Calculated properties

LuScSi2O7 in C2, No. 5; PBE; electron effective mass m* 2.36 mₑ
Ta2O5 in Pmm2, No. 25, at 10 GPa; LDA; lattice constant a 3.759 angstrom; b-axis length 7.107 angstrom; lattice parameter c 6.111 angstrom; density ρ 8.990 g/cm^3; avg. NN distance rNN 1.907 angstrom; minimum first-shell distance around O 1.893 angstrom; vs expt.: Ta2O5 (phase not stated) at ambient pressure: density = 8.2 g/cm³ (given as specific gravity)
tetragonal Ba2CoSi2O7; r2SCAN; magnetic moment 0.00 μB/atom
HfTi2VSe8 in P2/m, No. 10; r2SCAN+rVV10 (remark: doubtful: the average over energy may be far from the value at the Fermi level itself, and can even change the other way); density of states within about 0.4 eV of the Fermi energy 0.287 states/eV per atom
La5LuO9 in R3; MACE-MPA-0 (machine-learned potential); lowest ω_opt(Γ) (< 0 if imaginary) 61.06 cm⁻¹
beta-NaFeO2-type ZnGeN2; PBEsol (remark: without LO-TO splitting); highest optical phonon frequency at Γ 762 cm⁻¹; vs expt.: highest zone-centre phonon = 785.9 cm⁻¹ (single crystal, polarized micro-Raman)
Sc2GaAl3N6 in C2/m, No. 12, C2/m order with 43% unlike pairs; LAK; calculated VBM–CBM gap 2.18 eV
NbSn2 in Fddd, No. 70, -0.5% uniaxial strain along [010]; LDA; maximum distance from Nb to its first-shell neighbors 2.929 angstrom; mean transverse normal strain 0.164 %
NaBa2Ta3O10 in P4/mmm, No. 123; PBE; harmonic mean of the directional hole effective masses 1.676 mₑ
Ti3Ta3Al2C4 in P3m1, No. 156; PBEsol; density of states within about 0.4 eV of the Fermi energy 0.316 states/eV per atom
HfTiSe4 in I41/amd; PBEsol; lowest ω_opt(Γ) (< 0 if imaginary) -30.03 cm⁻¹
TiVC2 in Pmmm; PBEsol (remark: without LO-TO splitting); highest optical phonon frequency at Γ 680 cm⁻¹
Ru2PtNi9 in P4/mmm, No. 123; PET-OMat-S (machine-learned potential); elastic constant C44 122.4 GPa
Ni2TiVO6 in R3, No. 146; PBE+U; average volume per atom 10.3 Å³ per atom
HfTaTe4, sheet, +1% biaxial strain in its plane; PBE; density of states within about 0.2 eV of the Fermi energy 0.501 states/eV per atom; total energy per atom referenced to zero strain 1.340 meV/atom; average in-plane stress σ2D (+ tensile, − compressive) 0.651 N/m
Mn2AsPS6, sheet, +1.5% biaxial strain in its plane; LDA (remark: doubtful: the gap is so narrow that the bands may be crossed or inverted); calculated VBM–CBM gap 0.02 eV